formula, symmetry, system, functional, remark, result, measured
hexagonal SrAu₅, "P6/mmm, No. 191", -, SCAN, -, volume 21.1 Å³ per atom, volume 21.10 Å³/atom (diffraction)
rock-salt gallium nitride, "Fm3̄m, No. 225", uniaxial strain ε = +1.6% along [111], LDA, -, volume 9.2 Å³ per atom, unstrained GaN (P63mc): volume 11.52 Å³/atom (diffraction)
Hf5S3Se7, Cm, -, PBE+D3(BJ), -, volume 23.6 Å³ per atom, -
orthorhombic NiCu₂Sn, "Pmmn, No. 59", -, PBEsol, -, volume 13.3 Å³ per atom, NiCu2Sn (Fm-3m): volume 13.26 Å³/atom (diffraction)
orthorhombic ordered Mg₀.₂₅Cd₀.₇₅Se, "Amm2, No. 38", uniaxial strain ε = -1.5% along [100], revPBE, -, mh* (harmonic average over directions) 0.257 m_e; elastic strain energy 0.946 meV atom⁻¹; applied uniaxial stress (σ > 0 for tension) -0.652 GPa, -
trigonal MnFeCo₄Ni₂, "P3m1, No. 156", +1% (0001) biaxial strain, MEAM (force field), -, elastic strain energy 2.358 meV atom⁻¹; ⟨σ∥⟩ (tension positive) 3.272 GPa, -
rhombohedral LiGaTe₂ (lithium gallium telluride), "R3m, No. 160", -, PBE, -, volume 30.6 Å³ per atom, -
tetragonal ordered In₀.₅Ga₀.₅N, "P4/mmm, No. 123", -, PBEsol, -, volume 11.2 Å³ per atom, -
monoclinic Co₂PtNiSi₄, "Pm, No. 6", +1% (010) biaxial strain, PBEsol, -, volume 12.4 Å³ per atom, -
tetragonal WO₃ (tungsten trioxide), "P4/nmm, No. 129", -0.8% (001) biaxial strain, LDA, -, calculated direct band gap 0.559 eV, "unstrained WO3 (P21/c): smallest direct gap 3.5 eV (direct optical gap, photoelectrochemical)"
WS2, -, sheet, PBE, -, valence band maximum below the vacuum level 5.72 eV, -
MnBiSbTe₄, -, nanosheet, MS2, -, largest local spin magnetic moment μ_spin 4.202 μ_B, -
α-quartz silica, "P3₂21, No. 154", +1% (0001) biaxial strain, HSE06, -, calculated energy gap 7.63 eV, "unstrained SiO2 (α-quartz, P3121): band gap 8.9 eV"
FeS, P-62c, -, SevenNet-l3i5 (machine-learned potential), doubtful: it includes the strain energy of another functional's geometry, energy per atom referenced to the P63/mmc structure -0.44 meV atom⁻¹, -
hexagonal MgAl, "P6̄m2, No. 187", -, MACE-MPA-0 (machine-learned potential), -, Debye temperature from elastic wave velocities 373.4 K, -
Sn3N4, I-43d, -, PBEsol, -, Hill-averaged shear modulus GH 39.49 GPa; VRH Young's modulus 101.0 GPa; elastic stiffness constant C11 97.01 GPa; elastic stiffness constant C12 65.71 GPa; elastic stiffness constant C44 72.03 GPa, "Sn3N4 (γ, spinel, Fd-3m): shear modulus 64 GPa (nanoindentation)"
cubic TaWMoRu, "F4̄3m, No. 216", +3% biaxial (001) strain at constant perpendicular cell length, LAK, -, average DOS within approximately ±0.2 eV of the Fermi level 0.675 states/eV per atom; mean Fermi speed 3.951 10⁵ m/s, -
trigonal Co₆Mn, "P3̄m1, No. 164", -, PBEsol, -, volume 10.2 Å³ per atom, -
hexagonal MgS (magnesium sulfide), "P6₃mc, No. 186", -, r²SCAN, -, calculated energy gap 4.04 eV, -
Al2BN3, P3m1, -, PET-OMat-S (machine-learned potential), -, ΔHf -1.10 eV per atom, -
trigonal CsLiSO, "P3m1, No. 156", at the lattice parameters of RbLiSO, HSE06@PBE, -, calculated direct band gap 2.284 eV, -
trigonal NbMoS₄, "P3̄m1, No. 164", +1.6% biaxial (0001) strain at constant perpendicular cell length, r2SCAN+D3(BJ), "doubtful: the average over energy may be far from the value at the Fermi level itself, and can even change the other way", average DOS within approximately ±0.4 eV of the Fermi level 0.348 states/eV per atom, -
ordered W₀.₅Mo₀.₅Se₁.₅Te₀.₅, -, "nanosheet, uniaxial ε = -1.5% along the shortest lattice translation", PBE, doubtful, CBM depth below vacuum 3.92 eV, -
hexagonal NbFeB, "P6̄2m, No. 189", -, MACE-MPA-0 (machine-learned potential), -, volume 10.9 Å³ per atom, volume 11.22 Å³/atom (diffraction)